Simulation summary

Compound, Space group, Functional, Volume [Å³ per atom], observed
InGa3Te3S, Cm, r²SCAN+D3(BJ), 29.4, -
Ba3Mg4La, P4/mmm, r²SCAN, 38.9, -
trigonal Na₂PtC₆N₆, "P3̄1m, #162", r²SCAN-L, 16.6, -
orthorhombic RhCu₆Ag₂, "Imm2, #44", MACE-MPA-0 (machine-learned potential), 13.7, -
orthorhombic Ni₅Ag₃, "Cmmm, #65", PET-OMat-S (machine-learned potential), 13.3, -
tetragonal Y₂NiIn, "P4/mmm, #123", MACE-MPA-0 (machine-learned potential), 23.1, -
orthorhombic ordered TiAuAl₁.₅Ga₀.₅, "Fmmm, #69", PET-MAD-S 1.6 (machine-learned potential), 15.6, -
monoclinic Y₃NiTe, "P2₁/m, #11", MACE-MPA-0 (machine-learned potential), 26.2, -
beta-strontium cyanamide, "R3̄m, #166", CHGNet 0.3.0 (machine-learned potential), 17.6, "volume = 17.12 Å³/atom (293 K, diffraction)"
orthorhombic MgZr₅ScSn, "Amm2, #38", LDA, 21.1, -
tetragonal Ra₂TeH₂, "I4/mmm, #139", r²SCAN, 29.6, -
hexagonal Ca₃Ag₃AsP₂, "P6̄, #174", MACE-MPA-0+D3(BJ) (machine-learned potential), 19.8, -
tetragonal Ce₂Pt₂In, "P4/mbm, #127", GGA-PBEsol, 22.2, -
Y6P2As3Sb, C2/m, r²SCAN, 25.0, -
Sr4Cu4BiSb3, Imm2, PET-OMat-S (machine-learned potential), 26.9, -
Ca2NiWO6, P21/c, r²SCAN+rVV10, 11.3, volume = 11.50 Å³/atom (diffraction)